Compound  Space group  Case  Theory  Remark  Result  observed
ZrNbV2N4  P4/mmm  -  HSE06  -  theoretical band gap 0.00 eV  -
Ni2AgAl4  No. 166  -  HSE06  -  density of states within about 0.2 eV of the Fermi level 0.341 states/eV per atom  -
D024 TiPt3  -  -  PET-OMat-S (machine-learned potential)  -  volume 15.4 Å³ per atom  TiPt3 (P-3m1): volume 14.61 Å³/atom (diffraction)
CSe2  No. 136  pressurized to 4.5 GPa  LDA  -  volume 20.9 Å³ per atom  -
Sc4InSnC2  P-6m2  -  r2SCAN  -  volume 18.4 Å³ per atom  -
ordered Mg0.25Cd0.25Zn0.5O  No. 65  -  r2SCAN  doubtful  hole mass (harmonic mean over directions) 0.832 m_e  -
Ba2LaTaO6  No. 148  -  PBEsol  doubtful: the cell's symmetry or starting geometry may have kept it from a lower structure  hole mass (harmonic mean over directions) 1.624 m_e  -
Ba2SrTi3O9  Cm  +3% shear strain between [001] and [100]  optB88-vdW  -  electron effective mass 0.89 electron masses  -
CoPdS3  R3c  -  r2SCAN  -  density 5.487 g/cm³; mean distance to the nearest neighbour 2.285 Å; lattice constant a 5.921 Å; lattice constant c 15.64 Å; mean distance from the S site to its 4 nearest neighbours 2.349 Å  -
PbSn2Mg2Te5  No. 107  ε_[110] = +2%, uniaxial  LDA  -  energy relative to the unstrained cell 4.417 meV/atom; uniaxial stress, positive in tension 2.316 GPa  -
W2B  No. 140  -2.25% strain along [001], no Poisson relaxation  LDA  -  density of states within about 0.2 eV of the Fermi level 0.593 states/eV per atom  -
RbTaF6  Cmme  at 2.5 GPa  HSE06@PBE  -  theoretical band gap 6.92 eV  -